DFT results

compound, space group, case, theory, result, lab value
Mn5Ir2PtTe2, "P4/nmm, tetragonal", transition: Néel, "PBE force theorem, mean field", mean-field Néel temperature by the force theorem 1133 K, -
Sc2Ni6B, "Fm-3m, cubic", -, r2SCAN, calculated band gap 0.0 eV, -
lithium fluoride, "Fm-3m, cubic", -, r2SCAN, volume 8 Å³ per atom, volume = 8.17 Å³/atom (diffraction)
Cs3Co5Fe2Se10, I-4m2, -, r2SCAN, largest atomic moment 3.48 μB; magnetisation 0.00 T; size of the spin polarisation at Fermi level 0.0 %; lead of parallel spins over the best other order -233 meV per magnetic atom, -